DFT results

Q: What does DFT (PBE) give for beta-TeO$_3$ (remark: doubtful)?
A: The V/N is 12.2 Å³ per atom.
As measured, it has a volume of 11.27 Å³/atom (diffraction).

Q: What does PBE+D3(BJ) give for In2SbAs (Ima2)?
A: The theoretical electronic band gap is 0.00 eV.
In experiments on InAs0.50Sb0.50 (alloy, zinc blende, F-43m), the band gap is 0.11 eV (film, 5 K, magneto-infrared transmission).

Task: estimate the DFT (PBEsol) result for trigonal ordered Cd$_{0.5}$Zn$_{0.5}$Te (P3m1, #156) (+0.8% biaxial strain in the (0001) plane).
Answer: strain along the (0001) plane normal -0.499 %

Q: What does DFT (PBE) give for tetragonal Au$_2$In$_2$SnSb (P$\bar{4}$m2, #115) (remark: doubtful: it includes the strain energy of another functional's geometry)?
A: The E$_f$ is -0.13 eV/atom.

Q: What does DFT (PBEsol) give for Pt3PdGeSi3 (Pm)?
A: The DOS near E$_F$ (about ±0.2 eV) is 0.236 states/eV per atom.

Task: estimate the rev-vdW-DF2 result for GaB3N2P2 (P-6m2).
Answer: E$_f$ 0.11 eV/atom

Task: estimate the DFT (r2SCAN) result for InAlN2 (P3m1) (-1.5% uniaxial strain along [0001]).
Answer: effective mass of electrons 0.18 m_e

Q: What does DFT-LDA give for hexagonal RuSe$_2$ (P6$_3$/mmc, #194)?
A: The V/N is 19.2 Å³ per atom.
In the lab, RuSe2 (Pa-3) shows a volume of 17.41 Å³/atom (diffraction).

Q: What does PBE+D3(BJ) give for Hf3V2Se10 (P-3m1)?
A: The E$_f$ is -1.03 eV/atom.

Q: What does SevenNet-0 (machine-learned potential) give for MgCdZnO3 (P3m1)?
A: The Voigt–Reuss–Hill shear modulus is 51.75 GPa, the Young's modulus (Voigt–Reuss–Hill average) is 139.9 GPa, the single-crystal elastic constant C11 is 237.6 GPa, the single-crystal elastic constant C12 is 126.9 GPa, the single-crystal elastic constant C13 is 107.7 GPa and the single-crystal elastic constant C33 is 259.2 GPa.

Q: What does DFT (PBEsol) give for α-Ge$_3$N$_4$?
A: The lattice constant a is 8.230 Å, the lattice parameter c is 5.951 Å, the mass per unit volume is 5.212 g/cm3, the mean nearest-neighbour distance is 1.836 Å and the d$_{min}$(Ge–any atom) is 1.829 Å.
Measurements on it find a = 8.202, c = 5.941 Å (powder) and a density of 5.25 g/cm³ (α).

Q: What does SevenNet-l3i5 (machine-learned potential) give for tetragonal Zr$_2$PtCu (P4/mmm, #123)?
A: The E$_f$ is -0.54 eV/atom.